DFT results

Formula  Symmetry  System  experimental value  Method  Remark  Computed minimum vertical band gap [eV]
(11-20)-oriented In2NP surface  P3m1  5.8 Å thick film  -  hybrid DFT (HSE06)  -  1.467
CdMg2O4Zn  Amm2  -  -  HSE06@PBE  -  2.961
ScInN2  P4/mmm  (110) surface, 4.5 Å film  -  DFT-PBEsol  doubtful: the gap is so narrow that the bands may be crossed or inverted  0.603
(0001)-oriented Cu3InO2 surface  R-3m  9.8 Å thick film  -  DFT-PBE  -  0.150
reidite (O4SiZr)  -  (001) slab, 10.6 Å thick film  -  HSE06@PBE  -  6.214
(110)-oriented rock-salt MgO surface  -  9.0 Å thick film  bulk MgO (Fm-3m): band gap 7.7 eV (approximate)  PBE0@PBE  -  4.324
orthorhombic GeMgN2  -  -  GeMgN2 (Pna21): band gap 4.28 eV (film, optical transmittance)  DFT (LDA)  -  2.970
MoSeTe  P3m1  atomically thin sheet, thickness 1 layer  -  rev-vdW-DF2  -  1.329
BeSSe2Zn2  P3m1  -  -  r2SCAN+D4  -  2.534
HfSSe  P2/m  atomically thin sheet, 2L  -  HSE06@PBE  -  1.444
(001)-oriented HfOS surface  P213  5.6 Å thick film  -  DFT-PBE  -  2.744
1T-HfS2  P-3m1  sheet, 3 layers  -  HSE06@PBE  -  2.940
SnSiO4  P21212  -  -  r2SCAN+rVV10  -  3.345
(010)-oriented ordered Mg0.25Zn0.75O surface  Cm  6.5 Å thick film  Mg0.25Zn0.75O (alloy, P63mc): band gap 3.83 eV (film, optical absorption)  DFT (LDA)  -  1.764
(11-20)-oriented ordered Sc0.75Al0.25N surface  R-3m  6.2 Å thick film  -  DFT-PBEsol  -  1.393
(001)-oriented LuNaO2 surface  I41/amd  7.5 Å thick film  -  hybrid DFT (HSE06)  -  4.070
(100)-oriented As3GaIn2 surface  I-4m2  8.4 Å thick film  -  PBE+D3(BJ)  -  0.862
(010)-oriented alpha-SSn surface  -  8.1 Å thick film  bulk SSn (orthorhombic, Pnma): smallest direct gap 1.3 eV (approximate)  GLLB-SC  -  2.189
H2O6P2Zr  P-3m1  -  -  hybrid DFT (HSE06)  -  6.075
zinc-blende AsGa  F-43m  -  band gap 1.42 eV (sphalerite, 298 K)  DFT-PBEsol  doubtful: the gap is so narrow that the bands may be crossed or inverted  0.140
ZrTi3O8  Cmmm  -  -  PBE0  -  4.350
SnS2  Fd-3m  (001) surface, 5.2 Å film  bulk SnS2 (P-3m1): smallest direct gap 2.88 eV (optical measurement)  hybrid DFT (HSE06)  -  2.339
(110)-oriented LuN2Y surface  P4/mmm  9.5 Å thick film  -  DFT (LDA)  doubtful: the gap is so narrow that the bands may be crossed or inverted  0.055
ordered Sn0.5Ge0.5O2  P-421m  -  -  DFT-PBE  -  1.037
(11-20)-oriented CuPt-ordered InP0.5As0.5 surface  R3m  8.4 Å thick film  -  LDA+SOC  -  0.927
CdZnCl4  C2/m  -  -  HSE06@PBE  -  5.209
(001)-oriented ordered Ge0.5Si0.5O2 surface  P-421m  11.1 Å thick film  -  DFT (LDA)  -  1.067
chalcopyrite CuGaSe2  -  -  band gap 1.66 eV (chalcopyrite)  DFT (r2SCAN)  -  0.583
(10-10)-oriented wurtzite InN surface  -  15.5 Å thick film  bulk InN (P63mc): band gap 0.7 eV (approximate)  hybrid DFT (HSE06)  -  0.781
cristobalite-like GeSe2  I-42d  -  GeSe2 (P21/c): band gap 2.5 eV (crystalline)  HSE06@PBE  -  2.494
(11-20)-oriented ordered ZnSe0.5Te0.5 surface  R3m  4.1 Å thick film  bulk ZnSe0.5Te0.5 (alloy, F-43m): band gap 2.12 eV  hybrid DFT (HSE06)  -  3.343
Bi5SbTe9  Cm  -  -  PBE0@PBE  -  0.980